First-principles data

face-centered cubic Ra was studied in r2SCAN, where its mean atomic volume equals 74.4 Å³ per atom. Measurements on Ra (Im-3m) find a volume of 68.22 Å³/atom (diffraction).

Within r2SCAN, Ba2Ca2TlSb in P4mm is found to have a mean atomic volume of 38.9 Å³ per atom.

Within HSE06, NaSrP in P-62m, no. 189 is found to have a mean atomic volume of 25.3 Å³ per atom.

RaPdAs2 in Cmcm, no. 63 was studied in r2SCAN+rVV10, where its mean atomic volume equals 24.3 Å³ per atom.

Within r2SCAN+rVV10, KNaTeO3 in R3, no. 146 is found to have a mean atomic volume of 17.2 Å³ per atom.

Mo5SiB2 in I4/mcm was studied in r2SCAN, where its mean atomic volume equals 12.6 Å³ per atom. When it is measured, the volume is 12.47 Å³/atom (diffraction).

KSc(SO4)2 in C2/m was studied in r2SCAN, where its mean atomic volume equals 14.8 Å³ per atom.

Within PBE, RbHf2SbS3 in Pm, no. 6 is found to have a mean atomic volume of 29.2 Å³ per atom.

CdC2O4 in P2_1/c, no. 14 was studied in r2SCAN+D4, where its mean atomic volume equals 11.6 Å³ per atom. Measurements on it find a volume of 11.66 Å³/atom (293 K, diffraction).

Within r2SCAN+rVV10, Sb2O3 in Ama2, no. 40 is found to have a mean atomic volume of 18.1 Å³ per atom. When Sb2O3 (Fd-3m) is measured, the volume is 17.34 Å³/atom (diffraction).

Within r2SCAN+rVV10, TlCrSe2 in R-3m, no. 166 is found to have a mean atomic volume of 23.1 Å³ per atom.

NiPo2Cl in R-3m, no. 166 was studied in r2SCAN, where its mean atomic volume equals 25.0 Å³ per atom.

Within r2SCAN+rVV10, TlSmSe2 in R-3m, no. 166 is found to have a mean atomic volume of 29.7 Å³ per atom.

Within r2SCAN+rVV10, ScC2O3 in P-1, no. 2 is found to have a mean atomic volume of 12.1 Å³ per atom.

RbSnBrF2 in P2_1/m, no. 11 was studied in r2SCAN+rVV10, where its mean atomic volume equals 26.0 Å³ per atom.

Tl3FeI2F4 in P4/mmm was studied in r2SCAN, where its mean atomic volume equals 23.7 Å³ per atom.

Within r2SCAN+U, Li3FeF6 in R3, no. 146 is found to have a mean atomic volume of 9.8 Å³ per atom.

CuScS2 in P3m1, no. 156 was studied in r2SCAN+rVV10, where its mean atomic volume equals 17.9 Å³ per atom. In the lab, it shows a volume of 18.40 Å³/atom (diffraction).

Within PBEsol, LuMgPdIn4 in P4/mmm is found to have a mean atomic volume of 21.9 Å³ per atom.

Within r2SCAN, Na5As2H in P4mm, no. 99 is found to have a mean atomic volume of 22.1 Å³ per atom.

Within PBEsol, BiSb in Fm-3m, no. 225 is found to have a mean atomic volume of 31.2 Å³ per atom.

Within r2SCAN, Li2GeSiO4 in Cm, no. 8 is found to have a mean atomic volume of 14.9 Å³ per atom.

Ag2ZnSiO4 in Pc was studied in r2SCAN, where its mean atomic volume equals 13.0 Å³ per atom. Experiment gives Ag2ZnSiO4 (Pc) a volume of 12.98 Å³/atom (diffraction).

Within r2SCAN, LuYPtAg in F-43m is found to have a mean atomic volume of 21.4 Å³ per atom.

Ba3Ge2N2 in P21/m was studied in r2SCAN+rVV10, where its mean atomic volume equals 25.6 Å³ per atom. Experimentally, Ba3Ge2N2 (P21/m) has a volume of 25.83 Å³/atom (diffraction).

Within r2SCAN+rVV10, La3Ir2C2I2 in Immm, no. 71 is found to have a mean atomic volume of 24.6 Å³ per atom.

Rb3BrF2 in Immm was studied in r2SCAN, where its mean atomic volume equals 29.5 Å³ per atom.

Within r2SCAN+D4, Sc3AsO6 in P-3, no. 147 is found to have a mean atomic volume of 12.9 Å³ per atom.

Within r2SCAN, BaCdTe2 in P6_3mc, no. 186 is found to have a mean atomic volume of 40.5 Å³ per atom.

Within r2SCAN, Rb3TeO3F3 in R3, no. 146 is found to have a mean atomic volume of 19.1 Å³ per atom.

LiMgIn in Pnma, no. 62 was studied in r2SCAN, where its mean atomic volume equals 20.6 Å³ per atom.

Within r2SCAN, CaZrMoH6 in F-43m, no. 216 is found to have a mean atomic volume of 9.4 Å³ per atom.